Task: estimate the GW (G0W0 from PBE) result for tetragonal GeS2 [I-42d].
Answer: calculated smallest direct gap 3.718 eV

Task: estimate the GW (G0W0 from PBE) result for α-GeSe [#62].
Answer: calculated smallest direct gap 1.176 eV
Measurements on GeSe (Pnma) find a smallest direct gap of 1.15 eV (single crystal, room-temperature absorption).